Calculated properties

Compound; Space group; Case; Functional; Cell volume per atom [Å3/atom]; expt.
BiCuO4; Cmmm, #65; +1% biaxial strain in the (001) plane; PBEsol; 11.8; -
TaRh; P4/mmm; -; r2SCAN+rVV10; 15.5; -
brownmillerite-type Sr2In2O5; -; -1.6% uniaxial strain along [100]; r2SCAN; 15.5; unstrained Sr2In2O5 (Ima2): volume = 15.46 Å³/atom (diffraction)
ordered SnS1.5Se0.5; Imm2, #44; -; HSE06; 24.5; -
Pd4Pt2Ge3; Amm2, #38; -; HSE06; 15.1; -
CuPdAg4; C2/m, #12; -; PET-MAD-S 1.6 (machine-learned potential); 16.1; -
LuCoIrGe2; I-4m2, #119; -1.5% biaxial strain in the (001) plane; rev-vdW-DF2; 16.2; -
Rb2TeBr4; I4/mmm, #139; -; PET-OMat-S (machine-learned potential); 42.5; -
In5NSb4; I-4, #82; -; r2SCAN+rVV10; 29.5; -
In3GaSe3S; Cm, #8; +1.5% uniaxial strain along [001]; HSE06+D3(BJ); 26.5; -
In3PSb2; Imm2, #44; -; PET-OMat-S (machine-learned potential); 32.9; -
magnesium boronitride; P4/mmm, #123; -1.5% biaxial strain in the (001) plane; PET-OMat-S (machine-learned potential); 10.7; unstrained Mg3BN3 (P63/mmc): volume = 12.46 Å³/atom (diffraction)